Simulation summary

compound; symmetry; case; method; remark; result; expt.
trigonal Cs₂SnCl₆; P3̄m1, no. 164; -; r2SCAN+SOC; doubtful; hole conductivity effective mass (directional harmonic mean) 3.189 mₑ; -
monoclinic In₂Ga₂Al₃As₇; Cm, no. 8; P substituting for As (site 3 of 4), 1 out of 14; PBEsol+D3(BJ); doubtful: it includes the strain energy of another functional's geometry; ΔE_sub -0.13 eV; -
tetragonal PdCrO₄; I4₁md, no. 109; (110) slab, 4.5 Å thin film; r²SCAN; -; VBM depth below vacuum 7.06 eV; -
monoclinic LiSO₃F; C2/m, no. 12; Ni substituting for Li, 1 out of 8; HISS; -; "calculated largest spacing between adjacent energy levels near the Fermi level 4.606 eV; calculated energy of the lowest unoccupied state relative to the highest occupied state 4.606 eV; total magnetic moment per cell 1 μB; largest local magnetic moment (spin contribution) 0.936 μB"; -
orthorhombic Fe₄Pt₃Ni₉; Cmmm, no. 65; neutral vacancy on the Pt sublattice (site 1 of 2), 32 atoms per supercell; r²SCAN; -; "density of electronic states g(E) within roughly 0.4 eV on either side of the Fermi level 0.578 states/eV per atom; spin polarization near E_F -54.30 %; total magnetic moment per cell 41.42 μB; largest local magnetic moment (spin contribution) 3.362 μB"; -
Zr4NiCu; I422; (100) surface, 9.8 Å film; LDA; doubtful: the average over energy may be far from the value at the Fermi level itself, and can even change the other way; density of electronic states g(E) within roughly 0.2 eV on either side of the Fermi level 1.205 states/eV per atom; -
rhombohedral Sr₂Pd₃Ge; R3̄m, no. 166; neutral antisite Ge on the Pd sublattice, 24 atoms per supercell; optB88-vdW; -; density of electronic states g(E) within roughly 0.4 eV on either side of the Fermi level 0.447 states/eV per atom; -
CuC4NH3I; P-1; Au substituting for Cu, 1 in 4; r2SCAN+D3(BJ); -; "calculated largest spacing between adjacent energy levels near the Fermi level 0.962 eV; calculated energy of the lowest unoccupied state relative to the highest occupied state 0.962 eV"; undoped CuC4NH3I (P-1): band gap = 2.28 eV (powder, diffuse reflectance)